When CuNiF5 [P-1] is calculated with r²SCAN+U, the density is 4.74 g/cm³.

When Sr2CuFeO4 [Fmmm] is calculated with PBE, the formation energy is -1.89 eV/atom.

We ran PBE on AgBaTeF [P4/nmm, tetragonal] and found that its net magnetic moment is 0.00 μB/atom.

When Cu2F5 [C2/c, monoclinic] is calculated with r²SCAN+rVV10, the formation energy is -1.76 eV/atom.

Experiment gives DyRu3B2 (P6/mmm) a volume of 13.08 Å³/atom (diffraction). We ran PBE on DyRu3B2 [P6/mmm, hexagonal] and found that its volume is 13.2 Å³/atom.

We ran r²SCAN+rVV10 on trirutile-type LiV2F6 and found that its density is 3.74 g/cm³, its cohesive energy is 5.12 eV/atom and its states at Fermi level is 0.30 per eV per atom.

We ran r²SCAN+rVV10 on GaCrSe3 [R3m, rhombohedral] (remark: the magnetic order is undecided) and found that its net magnetic moment is 0.60 μB/atom.

We ran r2SCAN on PtRh2O4 [I41/amd, tetragonal] and found that its net magnetic moment is 0.00 μB/atom.

We ran r2SCAN on SrV2O6 [Cmc21] and found that its density is 3.43 g/cm³, its energy above competing phases is 11 meV/atom and its cohesive energy is 5.94 eV/atom.

We ran r2SCAN on BaMnSbAs [Cmcm, orthorhombic] and found that its formation energy is -0.85 eV/atom.

When cubic Laves phase YRh2 is calculated with PBE, the bulk modulus is 154 GPa.

We ran r2SCAN on Rb2MgW2O8 [C2/m, monoclinic] and found that its volume is 18.5 Å³/atom.

When KFeCl4 [C2] is calculated with r²SCAN+U+rVV10, the net magnetic moment is 0.00 μB/atom.

We ran PBE on MgCuAlAs2 [P3m1, trigonal] and found that its net magnetic moment is 0.00 μB/atom.

When Cr3Si11O16Se9 [P-3m1] is calculated with r²SCAN+rVV10, the net magnetic moment is 0.00 μB/atom.

We ran PBE on CaEu3Pt4 [Pmm2] and found that its formation energy is -0.95 eV/atom.

When VBeB2 [Cmcm, orthorhombic] is calculated with r2SCAN, the volume is 7.7 Å³/atom.

When PbI2 [C2/m, monoclinic] is calculated with PBE, the net magnetic moment is 0.00 μB/atom.

When Ba2YHO3 [P4/nmm, tetragonal] is calculated with r2SCAN, the formation energy is -2.73 eV/atom.

We ran r2SCAN on SrBiVO5 [P-1, triclinic] and found that its net magnetic moment is 0.00 μB/atom.

We ran DD-RSH-CAM with spin-orbit coupling on Pb(OH)2 [Fdd2] and found that its theoretical band gap is 5.60 eV.

When LiOH·3H2O [Cc, monoclinic] is calculated with r²SCAN+D4, the volume is 8.1 Å³/atom.

In experiments on CsCoO2 (Cmce), the Néel temperature is 423.7 K (by muon-spin relaxation). When CsCoO2 [I-42d, tetragonal] is calculated with r²SCAN linear response, Monte Carlo, the Néel temperature by linear response is 585 K.

We ran HSE06+D3 on rock-salt CoO and found that its theoretical band gap is 2.88 eV.

When RbHgF3 [P4/mmm] is calculated with r2SCAN, the formation energy is -2.17 eV/atom.

We ran r2SCAN on BaSnBi2 [P4/mmm, tetragonal] and found that its density is 8.44 g/cm³, its energy above competing phases is 145 meV/atom, its cohesive energy is 2.92 eV/atom and its states at Fermi level is 0.68 per eV per atom.

We ran PBE on Ce3B2N4 [Immm] and found that its shear modulus is 95.8 GPa and its Young's modulus is 237 GPa.

When LiSr2Mg2As3 [P63/mmc, hexagonal] is calculated with HSE06, the theoretical least direct gap is 2.14 eV.

We ran PBE on Na2Mo5O4N5 [P4/mmm, tetragonal] and found that its formation energy is -0.92 eV/atom.

We ran r2SCAN on ZnAlPSe [Pmn21, orthorhombic] and found that its density is 3.90 g/cm³, its energy above competing phases is 13 meV/atom and its cohesive energy is 3.53 eV/atom.

We ran PBE on La2Ni5Os2B6 [C2/m, monoclinic] and found that its density is 8.93 g/cm³, its energy above competing phases is 156 meV/atom, its cohesive energy is 6.06 eV/atom and its states at Fermi level is 0.51 per eV per atom.

When SiH4 [I-42m, tetragonal] is calculated with r²SCAN+D4, the density is 0.83 g/cm³ and the energy above competing phases is 2 meV/atom.